With r2SCAN, we obtain for ordered Sr0.25Ca0.75O (No. 65) a density of 3.86 g/cm³, an energy above competing phases of 29 meV/atom and a cohesive energy of 5.55 eV/atom.

Calculations on MgNa2GeO4 (No. 7) with r2SCAN+U, scaled to measurement yield an energy of Mn²⁺'s emission from r2SCAN+U of 2.53 eV.

Calculations on Bi4In4AcSr (No. 164) with r2SCAN+rVV10 yield a net magnetic moment of 0.00 μB per atom.

With HSE06, we obtain for ordered Sr0.75Ca0.25HfO3 (No. 6) a calculated least direct gap of 5.91 eV and a calculated band gap with spin-orbit coupling of 5.81 eV.

Calculations on neutral Vac_Zn in beta-zinc diphosphide (No. 14) (Zn-rich chemical potentials) with r2SCAN yield a formation energy of 2.56 eV.

With r2SCAN, we obtain for Hf3Sr2S8 (No. 12) a static permittivity that screens a point charge of 16.9.

With r2SCAN, we obtain for Nd5Pd2Bi (I4/mcm) a density of 8.28 g/cm³ and a states at Fermi level of 0.88 per eV per atom.

With r2SCAN, at 300 K with vibrations, we obtain for MgHf3N4 (Pm-3m) a volume at 300 K with vibrations by r2SCAN of 11.39 Å³ per atom.

With r2SCAN+rVV10, we obtain for the (10-10) facet of AlSc4N3 (No. 194) a surface energy of 1.66 J/m².

With r2SCANh, we obtain for Ga8InCd16Ag7S32 (No. 8) a calculated band gap of 1.40 eV.

Calculations on TlBS2 (R-3m) with r2SCAN+rVV10 yield a volume of 20.5 Å³ per atom. Measurements on TlBS2 (R-3m) find a volume of 20.49 Å³/atom (diffraction).

Calculations on the (112) facet of V2TiB4 (No. 71) with r2SCAN yield a work function of 4.57 eV.

Calculations on CuGaGeS4 (I-4) with r2SCAN yield a density of 3.93 g/cm³, an energy above competing phases of 2 meV/atom and a cohesive energy of 3.78 eV/atom. In experiments on CuGaGeS4 (tetragonal), the density is 3.88 g/cm³ (calculated from lattice parameters, X-ray).

With r2SCAN+rVV10, we obtain for Sb4Te3 (No. 166) a volume of 32.2 Å³ per atom. When it is measured, the volume is 31.50 Å³/atom (293 K, diffraction).

With HSE06 with spin-orbit coupling, we obtain for Bi3Pb5 (No. 140) a calculated band gap of 0.00 eV.

With r2SCAN+rVV10, we obtain for Sn2RuLa5 (No. 55) a volume of 31.3 Å³ per atom.